Calculated properties

According to DD-r²SCANH, monoclinic C5H5FBrN in P21/m has a theoretical bandgap of 5.39 eV.
According to GGA-PBEsol, triclinic Zn6S2Te3Se in P1 has a theoretical bandgap of 1.17 eV.
According to r²SCAN+D3(BJ), C20H16Br4FeS8Se8 in P-1 (-0.5% uniaxial strain along [010]) has a theoretical bandgap of 0.00 eV.
At the PBE0 level, triclinic ZnTl3AsSe4 in P1 (with the lattice vectors of ZnIn3AsSe4) shows a theoretical bandgap of 1.36 eV.
According to HISS, FeCo2Ni5 in Cmmm has a theoretical bandgap of 0.00 eV.
At the LMBJ level, orthorhombic YAuSnS3 in Cmcm ((001) biaxial strain, ε = +1.5%) shows a theoretical bandgap of 1.33 eV.
According to GGA-PBEsol, hexagonal Hf4MoN3 in P63/mmc has a theoretical bandgap of 0.00 eV.
At the DD-PBE0 level, orthorhombic NaHCl2 in Pnnm shows a theoretical bandgap of 8.83 eV.
At the HSE level, triclinic Sn4PbAs2 in P1 shows a theoretical bandgap of 0.00 eV.
At the PBEsol+D3 level, monoclinic gold trichloride (AuCl3) in P21/c shows a theoretical bandgap of 1.00 eV.
According to mBJ, monoclinic Ag3InP2O8 in C2/m has a theoretical bandgap of 2.88 eV.
According to HSE06+D3, C7H4BrNS in P21 has a theoretical bandgap of 3.45 eV.
At the HSE level, rhombohedral GeSi7 in R-3m (+2.4% (0001) biaxial strain, out-of-plane dimension fixed) shows a theoretical bandgap of 0.00 eV.
At the GGA-PBEsol level, rhombohedral B6AlSb6As in R3m (P = 2 GPa) shows a theoretical bandgap of 0.00 eV.
According to HSE, delta-vanadium oxyphosphate (-1% [001] uniaxial strain) has a theoretical bandgap of 3.43 eV.
At the r²SCAN level, Nb6Sn2As in P-62m shows a theoretical bandgap of 0.00 eV.
At the HSE level, GeTe2 in I-42d shows a theoretical bandgap of 0.19 eV. Experimentally, GeTe2 (phase not stated) has an optical gap of 0.82 eV (film, annealed at 100 °C, partly crystallised, Tauc plot).
At the HSE level, rhombohedral Ti2VMo2 in R-3m shows a theoretical bandgap of 0.00 eV.
At the HSE level, ZnGeN2 in R-3m (remark: doubtful) shows a theoretical bandgap of 0.31 eV. Measurements on ZnGeN2 (Pna21) find a band gap of 3.42 eV (powder).
According to r²SCAN, orthorhombic Fr4AgBr3 in Cmmm has a theoretical bandgap of 2.15 eV.
At the HSE06+D3(BJ) level, orthorhombic benzene (C6H6) shows a theoretical bandgap of 5.47 eV. As measured, it has an optical gap of 4.7 eV (lowest singlet exciton).
At the r²SCAN level, hexagonal Ni3Pt in P63/mmc (with the lattice vectors of Ni3Fe) shows a theoretical bandgap of 0.00 eV.
At the HSE level, Sr2ZrAu3Sb4 in P-4m2 shows a theoretical bandgap of 0.00 eV.
At the GGA-PBEsol level, monoclinic CuZnGaSe3 in Cc shows a theoretical bandgap of 0.21 eV.